Computed values

SnO2 [Pbca], on the lattice of TiO2 | HSEsol | calculated smallest direct gap: 3.043 eV; vs measured: unstrained SnO2 (rutile, P42/mnm): band gap 3.8 eV (powder, UV-vis-NIR diffuse reflectance)